Simulation summary

Within SevenNet-l3i5 (machine-learned potential), Sn4Si5Ge (Imm2) is found to have an E_form of 0.14 eV atom⁻¹. rhombohedral BiHgSbSn (R3m, #160) was studied in PBEsol+SOC, where its DOS near EF (about ±0.2 eV) equals 0.250 states/eV per atom and its mean carrier speed at the Fermi energy equals 4.651 10⁵ m/s. Within vdW-DF-C09, NaLuPo2 (R-3m) is found to have an E_form of -1.01 eV atom⁻¹. HfNb2RuN4 (P3m1) was studied in DFT (PBEsol) (remark: without LO-TO splitting), where its highest Γ-point phonon frequency equals 647 1/cm. Within DD-RSH-CAM, monoclinic GeMgO3 (P2_1/m, #11) is found to have a calculated VBM–CBM gap of 7.00 eV. Experimentally, GeMgO3 (Pbca) has an optical gap of 5.68 eV (polycrystal, 295 K, diffuse reflectance). Within DFT (PBEsol), monoclinic As2B4NP (Pm, #6) is found to have an E_form of -0.09 eV atom⁻¹. hexagonal AuPbPr (P6_3mc, #186) was studied in PET-OMat-S (machine-learned potential), where its lowest optical-branch frequency at the BZ center (negative for an imaginary mode) equals 50.85 1/cm. rhombohedral BaF6Sn (R-3m, #166) was studied in r2SCAN+D3(BJ)-ATM, where its ε(0) equals 8.2.